[hybrid DFT (HSE06)] Zn4HgSSe4 (R3m, No. 160), +1% biaxial strain in the (10-10) plane: calculated band gap = 1.09 eV
[hybrid DFT (HSE06)] Mg2B (R-3m, No. 166): calculated band gap = 0.00 eV
[DFT (r2SCAN)] GaZn2Y3 (P4/mmm, No. 123): formation energy = -0.50 eV per atom
[hybrid DFT (HSE06)] B19 PtTi (Pmma, No. 51): lowest optical phonon at the zone centre (negative if imaginary) = 75.56 cm⁻¹
[DFT-PBEsol] Al6P3AsSb2 (P3m1, No. 156), -0.5% uniaxial strain along [0001] (remark: doubtful: the gap is so narrow that the bands may be crossed or inverted): calculated smallest direct gap = 0.044 eV
[PET-OMAD-S (machine-learned potential)] V2NP (P6_3/mmc, No. 194): formation energy = -1.08 eV per atom
[hybrid DFT (HSE06)] GaZnBa (P-6m2, No. 187) (remark: without LO-TO splitting): highest zone-center phonon = 163 cm⁻¹
[r²SCAN+SOC] SnPtSr (P4/nmm, No. 129): volume = 27.0 Å³ per atom; vs lab value: SnPtSr (Pnma): volume = 23.97 Å³/atom (diffraction)
[hybrid DFT (HSE06)] InAl3N2As2 (P3m1): lowest optical phonon at the zone centre (negative if imaginary) = 57.10 cm⁻¹
[DFT-PBEsol] Cd3MgSeTe3 (P3m1, No. 156) (remark: without LO-TO splitting): highest zone-center phonon = 262 cm⁻¹
[PET-OMAD-S (machine-learned potential)] GaMg2CuS4 (I-4, No. 82): bulk modulus = 68 GPa
[PET-OMAD-S (machine-learned potential)] InAgPdPt (Pmmm, No. 47) (remark: without LO-TO splitting): highest zone-center phonon = 191 cm⁻¹
[DFT (r2SCAN)] ordered Sn0.25Si0.75 (Pmmn, No. 59), -3% uniaxial strain along [010]: longest distance from Sn to its first shell of neighbours = 2.581 Å, mean transverse strain = 0.642 %
[DFT (r2SCAN)] AgScBaS2Se (Cmcm, No. 63): volume = 24.0 Å³ per atom
[DFT-PBEsol] AgPdNb4 (Cmmm, No. 65): formation energy = -0.10 eV per atom
[SCAN+rVV10] ordered Al1.5In0.5S3 (Cm, No. 8): volume = 25.0 Å³ per atom
[DFT-PBEsol] MnCd2S3 (P6_3mc, No. 186) (remark: not the ground state): elastic Debye temperature = 226.8 K
[DFT (r2SCAN)] cadmoselite (CdSe), -1% biaxial strain in the (10-10) plane: energy relative to the unstrained cell = 1.219 meV/atom, mean in-plane stress, positive in tension = -0.679 GPa
[rev-vdW-DF2] AlTaIn2B8 (P6/mmm, No. 191): formation energy = 0.01 eV per atom
[DFT (r2SCAN)] ZnCdCs2P2 (P-6m2, No. 187): volume = 30.8 Å³ per atom
[DFT (r2SCAN)] NbTi5C6 (P-3m1): lattice constant a = 3.083 Å, lattice constant c = 15.07 Å, density = 5.414 g/cm³, mean distance to the nearest neighbour = 2.171 Å, shortest distance from C to its first shell of neighbours = 2.159 Å, longest distance from C to its first shell of neighbours = 2.207 Å
[DFT (r2SCAN)] Mn2ZrS6 (P-3m1, No. 164): magnetic moment = 0.67 μB per atom
[hybrid DFT (HSE06)] TaPt5 (Cmmm), at 8 GPa: lowest optical phonon at the zone centre (negative if imaginary) = 103.1 cm⁻¹
[DFT (r2SCAN)] MnCdTe2 (Pmm2, No. 25), on the lattice of CdZnTe2: calculated band gap = 0.77 eV; vs lab value: unstrained MnCdTe2 (alloy, F-43m): band gap = 2.1 eV (293 K, optical absorption edge)
[hybrid DFT (HSE06)] Ag2CdZn3Al2S8 (P1): calculated band gap = 3.11 eV
[DFT (r2SCAN)] LiBO2 (Cc, No. 9): lowest optical phonon at the zone centre (negative if imaginary) = 70.21 cm⁻¹, mean electronic relative permittivity = 2.452, long-wavelength refractive index (mean over directions) = 1.566
[r²SCAN+D3(BJ)] TiPtTe4 (P-3m1): formation energy = -0.61 eV per atom
[hybrid DFT (HSE06)] SnZn4S5 (Imm2), on the lattice of SnZn4Se5 (remark: doubtful: the cells may differ in a second way, such as a distortion that only some of them made, so their differences needn't come from the stated change): calculated smallest direct gap = 2.629 eV
[DFT-PBEsol] Y2MgS3 (P-3m1, No. 164): bulk modulus = 90 GPa
[PET-OMat-S (machine-learned potential)] ordered MgS0.5Te0.5 (P3m1, No. 156), -2% uniaxial strain along [0001] (remark: without LO-TO splitting): highest zone-center phonon = 366 cm⁻¹
[rVV10] H4GeNCl3 (R3, No. 146), at 1 GPa (remark: doubtful: it relaxed to a cell whose proportions differ from the given one's by over 8%): calculated band gap = 1.55 eV
[HLE17] AlInCu2SSe3 (P1, No. 1): calculated band gap = 1.19 eV